Computed values

compound  symmetry  case  measured  method  remark  result
Cu2PdTi  P4/mmm, tetragonal  same cell size and shape as Cu2ZrPd  -  DFT (PBE)  -  theoretical bandgap energy 0.00 eV
aluminum nitride  -  2D sheet  -  DFT (r2SCAN)  -  EA 2.08 eV
Hf7Sr  Pmm2, orthorhombic  +2.25% isotropic strain within the (001) plane  -  BLYP  -  density of states N(E) averaged over approximately E_F ± 0.2 eV 0.970 states/eV per atom; strain energy per atom 11.11 meV/atom; mean biaxial stress (tension positive) 3.142 GPa
AuCuO2Rb6  P-6m2, hexagonal  -  -  MACE-MPA-0 (machine-learned potential)  -  G_Hill 5.03 GPa; Young's modulus E in the Hill approximation 12.97 GPa; c11 18.00 GPa; c12 6.17 GPa; c13 4.14 GPa; c33 28.92 GPa
titanium disilicide  Fm-3m, cubic  -  -  DFT (PBEsol)  -  Fermi-level density of states 1.252 states/eV per atom; Fermi velocity averaged over the Fermi surface 3.136 10⁵ m/s
BiGaMn2O5  P6_3/mmc, hexagonal  -  -  DFT (r2SCAN)  -  theoretical gap between occupied and unoccupied bands at the sampled k-points (may overestimate the band gap, reported as 0 below 0.1 eV) 0.56 eV
HfO8Ru2Ti  Pm, monoclinic  at 8 GPa  -  DFT (r2SCAN)  doubtful: the average over energy may be far from the value at the Fermi level itself, and can even change the other way  density of states N(E) averaged over approximately E_F ± 0.4 eV 0.485 states/eV per atom
bismuth selenobromide  Pnma, orthorhombic  -  band gap 1.5 eV (experimental value quoted from Springer Materials)  rVV10  -  theoretical bandgap energy 1.38 eV